First-principles data

We ran r²SCAN on In5P2AsNSb in Cm and found that its atomic volume is 25.4 A^3/atom.

When ScV2B6 in P6/mmm is calculated with WC, the D(E) averaged from about 0.2 eV below to about 0.2 eV above E_F is 0.311 states/eV per atom.

We ran optB86b-vdW on Sn2Ge3 in R3m and found that its D(E) averaged from about 0.2 eV below to about 0.2 eV above E_F is 0.059 states/eV per atom.

When In4GaN2Sb3 in R3m is calculated with GGA-PBEsol (remark: doubtful), the D(E) averaged from about 0.2 eV below to about 0.2 eV above E_F is 0.244 states/eV per atom.

When Ta2Co3Cu in R-3m (+2.25% shear strain between [0001] and [1-100]) is calculated with EAM (force field), the softest optical mode frequency at q = 0 (negative if unstable) is 55.94 cm⁻¹.

We ran PBEsol+D3 on MgSn5 in P-6m2 and found that its computed energy band gap is 0.00 eV.

When Mg3Pt2ZnSi2 in P3m1 is calculated with GGA-PBEsol, the atomic volume is 16.2 A^3/atom.

We ran GGA-PBEsol on Si4C3Ge in I-42m (+1% uniaxial strain along [110]) and found that its softest optical mode frequency at q = 0 (negative if unstable) is 207.3 cm⁻¹.

We ran r²SCAN on Li3AgCl4 in I-42m (remark: without LO-TO splitting) and found that its highest optical phonon frequency at Γ is 376 cm⁻¹.

When PbWO4 (I41/a) is measured, the formation enthalpy is -1121.3 kJ/mol (tetragonal, 298 K). We ran r²SCAN+rVV10 on scheelite-type lead tungstate and found that its ΔE_f is -2.11 eV per atom.

We ran MACE-MPA-0 (machine-learned potential) on Nb2GaC MAX phase in P63/mmc (+1.5% biaxial strain in the (0001) plane, other dimensions held) and found that its strain energy is 7.809 meV/atom and its mean in-plane stress σ_∥ (positive = tensile) is 5.460 GPa.

When unstrained NbAs (I41md) is measured, the band gap is 0 eV (a metal, no gap). When NbAs (niobium arsenide) in I4_1md (+2% biaxial strain in the (110) plane, other dimensions held) is calculated with vdW-DF3-opt2, the computed energy band gap is 0.00 eV.

When MgSe (phase not stated) is measured, the density is 4.21 g/cm³. When MgSe (magnesium selenide) in R3m is calculated with r²SCAN, the lattice parameter along the a axis is 4.210 Å, the lattice parameter c is 30.71 Å, the density ρ is 3.275 g/cm³, the nearest-neighbor distance averaged over all atoms is 2.571 Å, the shortest Se–neighbor distance in the first coordination shell is 2.569 Å and the longest Se–X distance (X = first-shell neighbor) is 2.578 Å.

We ran r²SCAN on PbCd2SeTe2 in Cm (-0.75% uniaxial strain along [010]) (remark: without LO-TO splitting) and found that its highest optical phonon frequency at Γ is 181 cm⁻¹.

When LaO2 in I4_1/amd is calculated with PET-OMat-S (machine-learned potential), the atomic volume is 21.4 A^3/atom.

When Co4AlIn2Ge in Pmmm is calculated with GGA-PBEsol, the D(E) averaged from about 0.4 eV below to about 0.4 eV above E_F is 0.632 states/eV per atom, the degree of spin polarisation around E_F is 5.45 %, the Hill-averaged shear modulus G_H is 72.88 GPa, the polycrystalline Young's modulus (Hill) is 190.2 GPa, the highest Gamma-point phonon wavenumber of the calculated cell is 294.4 cm⁻¹ and the largest on-site spin moment is 0.623 μ_B.

In experiments on unstrained CuCN (orthorhombic, C2221), the refractive index is 1.8 (at 589 nm, middle principal value). When CuCN (copper(I) cyanide) in R3m (on the lattice of AgCN) is calculated with G0W0+BSE, the binding energy E_b of the lowest-energy direct exciton is 1.478 eV, the E_opt (first bright exciton) is 3.501 eV and the BSE refractive index at 589 nm is 1.934.

We ran GGA-PBEsol on In3Ga2P3As2 in Imm2 (-1% biaxial strain in the (001) plane) and found that its atomic volume is 24.0 A^3/atom.

When W3Cu2 in I4/mmm is calculated with PET-OMat-S (machine-learned potential), the atomic volume is 14.6 A^3/atom.

When Rb4Li2BiSb in Amm2 is calculated with HSE, the atomic volume is 40.6 A^3/atom.

When AuGa5 in P-62m is calculated with LDA, the computed energy band gap is 0.00 eV.

When MgGaAlSeS2Te in P1 is calculated with HSE, the computed energy band gap is 2.95 eV.

When Li4AgCl5 in R3m (-2% uniaxial strain along [1-100]) is calculated with r²SCAN, the avg. transverse strain ε_T is 0.728 %.

We ran PBEsol+SOC on rutile MoO2 in P42/mnm and found that its D(E) averaged from about 0.2 eV below to about 0.2 eV above E_F is 0.459 states/eV per atom, its largest on-site spin moment is 1.707 μ_B and its magnitude of the largest atomic orbital magnetic moment is 0.080 μ_B.

When SrV2O6 (strontium metavanadate) in C2/m is calculated with DD-r²SCANH, the computed energy band gap is 4.73 eV.

When CdHgS2 in R3m (at 6 GPa) is calculated with GGA-PBEsol (remark: without LO-TO splitting), the highest optical phonon frequency at Γ is 329 cm⁻¹.

We ran r²SCAN+D3(BJ) on In3ScO6 in R-3 (on the lattice of Y3ScO6) (remark: without LO-TO splitting) and found that its highest optical phonon frequency at Γ is 592 cm⁻¹.

When GaAl3P3As in Amm2 is calculated with N12-SX, the computed energy band gap is 2.08 eV.

When TiPdPtTe3Se3 in R3 is calculated with PET-OMAD-S (machine-learned potential) (remark: doubtful: it includes the strain energy of another functional's geometry), the excess enthalpy over a mechanical mixture of R3 Ti2PdTe3Se3 and R3 PdPt2Te3Se3 is 60.31 meV/atom.

When Ru2RhAl3 in Cmmm is calculated with rSCAN, the D(E) averaged from about 0.2 eV below to about 0.2 eV above E_F is 0.611 states/eV per atom.

When La2CF2 in P-3m1 is calculated with HISS+SOC, the computed smallest direct gap is 1.732 eV and the harmonic mean of the directional hole effective masses is 2.185 m_e.

When γ′-Ni3Al in Pm-3m is calculated with r²SCAN, the atomic volume is 11.0 A^3/atom.